First-principles data

formula & symmetry & system & method & remark & net moment [μB per atom] & experimental value \\
\hline
W$_2$CoIr$_3$ & R-3m & using the Nb$_2$CoIr$_3$ cell parameters & r²SCAN & - & 0.42 & - \\
1T-MnSe$_2$ & - & - & vdW-DF-cx & - & 0.96 & MnSe2 (P-3m1): saturation moment per atom 1.3 μB (monolayer, film, approximate, MBE-grown on GaSe-seeded GaAs) \\
FeMn$_4$ & I4/m & - & MS-B86bl & - & 0.00 & - \\
Ti$_2$MnB$_6$ & R-3m & - & vdW-DF-cx & - & 0.26 & - \\
VCu7 & Fm-3m & - & HSE & - & 0.37 & - \\
NaCrTiS$_4$ & Cm & at p = 5 GPa & r²SCAN & - & 0.43 & - \\
MnAu5 & Cmmm & - & DFT-LDA & - & 0.71 & - \\
ZrCr$_2$ & Fd-3m & using the NbCr$_2$ cell parameters & DFT-LDA & - & 0.00 & - \\
NdInO & P4/nmm & - & r²SCAN & - & 1.12 & - \\
Co$_2$FeSn & P4/mmm & - & HSE & - & 1.52 & Co2FeSn (Fm-3m): saturation moment per atom 1.295 μB (film, 5 K, magnetometry) \\
NaGdSe2 & R-3m & -0.8% biaxial strain in the (0001) plane & PBEsol0 & - & 1.75 & - \\
NbNi$_3$ & Pm-3m & - & HSE & - & 0.28 & - \\
B2 NiMn & Pm-3m & +1.6% [110] uniaxial strain, lateral dimensions fixed & r²SCAN & - & 2.42 & - \\
FeNi$_4$ & Immm & under biaxial strain of +3% in the (100) plane, other dimensions fixed & WC & - & 1.08 & unstrained Ni0.8Fe0.2 (alloy, Fm-3m): saturation moment per atom 1 μB \\
cubic NdNi4Cd & F-43m & - & LDA+U & - & 0.49 & - \\
Fe$_5$Ge & P-3m1 & - & GGA-PBEsol & - & 1.64 & - \\
BaVO2H & P4/mmm & - & GGA-PBEsol & - & 0.37 & - \\
Mn$_2$Co$_3$Tl & Cmmm & - & rev-vdW-DF2 & - & 1.54 & - \\
TaNi & P4/mmm & on the lattice of TaPd & GGA-PBEsol & - & 0.00 & - \\
Eu$_6$STe$_5$ & C2/m & - & r²SCAN & - & 3.50 & - \\
CaFeO4 & I41/a & - & r2SCAN+rVV10 & - & 0.00 & - \\
Fe8Ga2AlZn & P-1 & - & PBEsol+SOC & - & 1.50 & - \\
TaFeAuAl & F-43m & - & DFT-LDA & not the ground state & 0.30 & - \\
tetragonal EuAs2O4I & P4/mmm & - & LDA+U & - & 0.75 & - \\
WFe$_2$Ni & I4/mmm & - & GGA-PBEsol & - & 0.67 & - \\
KFePb$_2$O$_6$ & R3 & - & HSE & not the ground state; doubtful: it relaxed to a cell whose proportions differ from the given one's by over 8% & 0.30 & - \\
NbMo$_2$CrO$_6$ & R3 & using the VMo$_2$CrO$_6$ cell parameters & GGA-PBEsol & - & 0.02 & - \\
VInSbF$_6$ & P3 & under biaxial strain of +2% in the (0001) plane, other dimensions fixed & SCAN+rVV10 & - & 0.33 & - \\
VPd3Au2 & Cmmm & - & optB86b-vdW & not the ground state & 0.27 & - \\
KRhF6 & R-3 & at 10 GPa & GGA-PBEsol & - & 0.25 & - \\
antiperovskite Co$_3$InN & - & - & rMS-RPBEl & - & 0.64 & - \\
MnB$_2$ & P6$_3$/mmc & - & GGA-PBEsol & - & 0.19 & MnB2 (P6/mmm): saturation moment per atom 0.19 μB (per Mn atom, corrected for Mn3B4 impurity) \\